DFT results

tin oxide Sn5O6 (P21/c), Tl replacing Sn (Tl_Sn) (site 1 of 3), 10% Tl | rVV10 | calculated largest eigenvalue gap in the neighborhood of the Fermi level: 1.114 eV | calculated energy separation between the highest filled and lowest empty states: 0.000 eV
ordered In0.125Al0.875As (Pmm2) | LDA | calculated largest eigenvalue gap in the neighborhood of the Fermi level: 1.251 eV | calculated energy separation between the highest filled and lowest empty states: 1.251 eV
Br2CdCl2Rb2 (I4/mmm), neutral interstitial Cu atom (Cu_i), 35-atom cell | r2SCAN+rVV10 | calculated largest eigenvalue gap in the neighborhood of the Fermi level: 1.413 eV | calculated energy separation between the highest filled and lowest empty states: 0.000 eV
Cd4Zn4S5Te3 (P3m1), neutral Te vacancy (next to 1 Cd and 3 Zn), 48-atom cell | HSE06 | calculated largest eigenvalue gap in the neighborhood of the Fermi level: 0.775 eV | calculated energy separation between the highest filled and lowest empty states: 0.775 eV
magnesium tin zinc oxide MgSn3Zn4O8 (Pm), F replacing O (F_O) (site 8 of 8), 1 in 16 | B3PW91 | calculated largest eigenvalue gap in the neighborhood of the Fermi level: 1.547 eV | calculated energy separation between the highest filled and lowest empty states: 0.000 eV
MgCd3Hg3S7 (P1) | HSE06 | calculated largest eigenvalue gap in the neighborhood of the Fermi level: 1.421 eV | calculated energy separation between the highest filled and lowest empty states: 1.421 eV
WZ indium phosphide, Sb replacing P (Sb_P), 12.5% Sb | PBEsol | calculated largest eigenvalue gap in the neighborhood of the Fermi level: 0.210 eV | calculated energy separation between the highest filled and lowest empty states: 0.210 eV; vs experimental value: InP (P63mc): band gap 1.42 eV (nanostructure, 300 K, photoluminescence)
C2N2PbS2 (C2/c) | AM05 | calculated largest eigenvalue gap in the neighborhood of the Fermi level: 2.630 eV | calculated energy separation between the highest filled and lowest empty states: 2.630 eV
alpha-TeO2 (P41212), Ir substituting for Te, 6.25% Ir | HSE03 | calculated largest eigenvalue gap in the neighborhood of the Fermi level: 1.397 eV | calculated energy separation between the highest filled and lowest empty states: 1.217 eV | total spin moment per cell: 1 μB | largest local spin magnetic moment μ_spin: 0.566 μB; vs experimental value: undoped TeO2 (α, P41212): optical gap 3.75 eV
open-framework Si (Si24) (Cmcm), S substituting for Si (site 1 of 3), 1 in 60 | SCC-DFTB (tight binding) | calculated largest eigenvalue gap in the neighborhood of the Fermi level: 0.992 eV | calculated energy separation between the highest filled and lowest empty states: 0.406 eV; vs experimental value: undoped Si (open-framework Si24, Cmcm): band gap 1.3 eV (quasidirect)
ordered Cd0.75Zn0.25S0.75Te0.25 (P1), neutral Te vacancy (V_Te) (next to 2 Cd and 2 Zn), 32-atom cell | GW (G0W0 from PBE) | calculated largest eigenvalue gap in the neighborhood of the Fermi level: 1.797 eV | calculated energy separation between the highest filled and lowest empty states: 1.797 eV
BaBrHO (Pnma), I replacing Br (I_Br), 1 in 8 | HSE06 | calculated largest eigenvalue gap in the neighborhood of the Fermi level: 5.489 eV | calculated energy separation between the highest filled and lowest empty states: 5.489 eV
sodium hexachloromolybdate(III) (Na3MoCl6) (P-31c), neutral Cl vacancy (V_Cl), 40-atom cell | r2SCAN+rVV10 | calculated largest eigenvalue gap in the neighborhood of the Fermi level: 1.353 eV | calculated energy separation between the highest filled and lowest empty states: 1.353 eV
rhombohedral Ba2BiO6Ta | HSE06 | calculated largest eigenvalue gap in the neighborhood of the Fermi level: 3.621 eV | calculated energy separation between the highest filled and lowest empty states: 3.621 eV; vs experimental value: Ba2BiO6Ta (R-3): band gap 3.2 eV (film, 40 nm, optical absorption)
I3SbZn3 (Pm), neutral I vacancy (V_I) (site 3 of 3), 28-atom cell | LDA | calculated largest eigenvalue gap in the neighborhood of the Fermi level: 1.023 eV | calculated energy separation between the highest filled and lowest empty states: 0.000 eV
Ba4Sr2O5N (P1), middle pair | B3LYP (remark: doubtful) | calculated largest eigenvalue gap in the neighborhood of the Fermi level: 1.879 eV
CdHg5S6 (P1), Ag substituting for Cd, 1 in 4 | rVV10 | calculated largest eigenvalue gap in the neighborhood of the Fermi level: 0.721 eV | calculated energy separation between the highest filled and lowest empty states: 0.020 eV
ordered Mg0.4Cd0.6Se (I-4m2), As replacing Se (As_Se) (site 1 of 3), 1 in 25 | LDA | calculated largest eigenvalue gap in the neighborhood of the Fermi level: 0.869 eV | calculated energy separation between the highest filled and lowest empty states: 0.000 eV
CdCu2Se4Si (Pmn21), Bi replacing Cd (Bi_Cd), 1 in 4 | HSEsol | calculated largest eigenvalue gap in the neighborhood of the Fermi level: 0.825 eV | calculated energy separation between the highest filled and lowest empty states: 0.825 eV | total spin moment per cell: 1 μB | largest local spin magnetic moment μ_spin: 0.329 μB
InAlB2P4 (Pmm2), neutral Al-on-P antisite (site 2 of 3), 32-atom cell | HSE06 | calculated largest eigenvalue gap in the neighborhood of the Fermi level: 0.845 eV | calculated energy separation between the highest filled and lowest empty states: 0.845 eV
indium gallium phosphide InGa6P7 (R3), neutral Ga vacancy (V_Ga) (site 2 of 2), 28-atom cell | TPSSh (remark: doubtful: the moment doesn't fit the electron count, so bands are partly filled on this k-mesh) | calculated largest eigenvalue gap in the neighborhood of the Fermi level: 1.384 eV | calculated energy separation between the highest filled and lowest empty states: 0.000 eV | total spin moment per cell: 1.75 μB | largest local spin magnetic moment μ_spin: 0.271 μB
ordered ZnS0.75Se0.25 (R3m) | HSE06 | calculated largest eigenvalue gap in the neighborhood of the Fermi level: 2.737 eV | calculated energy separation between the highest filled and lowest empty states: 2.737 eV
SrMnTeO6 (P312), neutral O vacancy, 27-atom cell | TASK | calculated largest eigenvalue gap in the neighborhood of the Fermi level: 0.883 eV | calculated energy separation between the highest filled and lowest empty states: 0.883 eV
chromium triiodide (CrI3), 2D slab | HISS | calculated largest eigenvalue gap in the neighborhood of the Fermi level: 2.297 eV | calculated energy separation between the highest filled and lowest empty states: 2.297 eV | largest local spin magnetic moment μ_spin: 3.347 μB